## In4GaP2As3 in P1, neutral P vacancy (next to 1 Ga and 3 In), 30-atom cell, from the pure elements
MS1 results
remark: doubtful: it includes the strain energy of another functional's geometry
ΔEf: 2.71 eV

## double perovskite Sr₂FeMoO₆ in I4/m, no. 87, (100) surface, 11.0 Å thick layer
r²SCAN results
remark: doubtful
surface energy per unit area: 1.19 J/m2

## Ru2 Si2 Yb1 in I4/mmm, no. 139, neutral Yb-site vacancy (V_Yb), 25-atom cell, μi = μi(pure element)
GGA-PBEsol results
ΔEf: 4.46 eV

## Te4 Ti3 in C2/m, no. 12, (110) surface, 7.1 Å thick layer
r²SCAN results
ionization energy: 4.62 eV

## Ba2 Co1 La2 O12 Te2 in R-3, no. 148
HSE results
elastic constant C44: 46.16 GPa
maximum atom-resolved spin moment: 2.709 Bohr magnetons
VRH Poisson's ratio: 0.290
speed of sound (longitudinal, polycrystalline): 5.045 km/s
aggregate shear-wave velocity VS: 2.745 km/s
Debye temperature derived from elastic moduli: 380.4 K
measured: ordered moment 0.63 μB (for Co, 1.6 K, powder neutron diffraction)

## Ga1 Nb6 Pt1 in I4/mmm, no. 139, (100) surface, 7.1 Å thick layer
GGA-PBEsol results
surface energy per unit area: 2.23 J/m2

## Br6 Ge1 Mn2 in C2/m, no. 12, Te replacing Br (Te_Br) (next to 2 Ge and 1 Mn), site fraction 1/24
HSE results
calculated maximum gap around the Fermi energy: 2.618 eV
net spin magnetic moment per cell: 39 Bohr magnetons
maximum atom-resolved spin moment: 4.564 Bohr magnetons

## Ag1 Br4 Cs2 Li1 in P4mm, no. 99
r²SCAN results
directional harmonic mean hole mass ⟨1/mh*⟩⁻¹: 1.108 m_e
median optical transition energy: 8.883 eV

## La4 P1 Pd1 S2 in P2/m, no. 10
BLYP results
N(E) within ~0.4 eV of EF: 0.743 states/eV per atom

## C1 Pb2 Sn1 in Pmn2₁, no. 31
OFR2 results
calculated energy band gap: 0.00 eV

## BaMgBiH in P4/nmm, (100) surface, 4.7 Å film
DFT-LDA results
remark: doubtful: it includes the strain energy of another functional's geometry
surface energy per unit area: 0.62 J/m2

## Cr2 Mn1 O8 in P-3, no. 147
rVV10 results
elastic constant C44: 22.96 GPa
maximum atom-resolved spin moment: 2.345 Bohr magnetons
VRH Poisson's ratio: 0.176

## Cl4 Ga1 O1 Ta1 in C2, no. 5, atomically thin sheet, layer number N = 1
r2SCAN+rVV10 results
cleavage energy Ecl: 0.23 J/m2

## TiCuAl5 in R3m, neutral Cu-on-Al antisite (site 1 of 5), 28-atom cell, from the pure elements
MACE-MPA-0 (machine-learned potential) results
ΔEf: -0.06 eV

## N1 Ni1 Si1 Y1 in P4/nmm, no. 129, (100) surface, 9.0 Å thick layer
MACE-MPA-0 (machine-learned potential) results
surface energy per unit area: 1.59 J/m2

## Bi1 Cu1 Se3 Sn1 in P2₁/m, no. 11, neutral Sn-site vacancy (V_Sn), 24-atom simulation cell
r2SCAN+rVV10 results
remark: doubtful
net spin magnetic moment per cell: 0.444 Bohr magnetons
maximum atom-resolved spin moment: 0.059 Bohr magnetons

## Co1 Pt5 in Cmmm, no. 65, (010) surface, 11.6 Å thick layer
HSE results
WF: 5.43 eV

## Be1 Hg2 Te3 in P3m1, no. 156
PET-OMat-S (machine-learned potential) results
formation energy: -0.14 eV atom⁻¹

## Fe2 Mn1 Ni1 in P3m1, no. 156, (11-20) surface, 7.3 Å thick layer
GGA-PBEsol results
remark: doubtful
total magnetic moment per atom: 1.03 μ_B/atom

## Al2 C1 Ta3 in P4₁32, no. 213, Hf replacing Ta (Hf_Ta), site fraction 1/12
PET-OMat-S (machine-learned potential) results
substitution energy: -0.14 eV

## Cd2 O1 Te1 in I-42d, no. 122, (110) surface, 8.2 Å thick layer
N12-SX results
remark: doubtful: this k-mesh is coarse for a metal
ionization energy: 5.49 eV

## BaCoS2O8 in C2/m
HSE results
total magnetic moment per atom: 0.25 μ_B/atom

## Mn3GaN in R-3m, O substituting for N, 1 in 7
GGA-PBEsol results
net spin magnetic moment per cell: 19.17 Bohr magnetons
maximum atom-resolved spin moment: 0.891 Bohr magnetons

## HPN2 in P212121, (100) surface, 9.3 Å film
DFT-LDA results
EA: 3.85 eV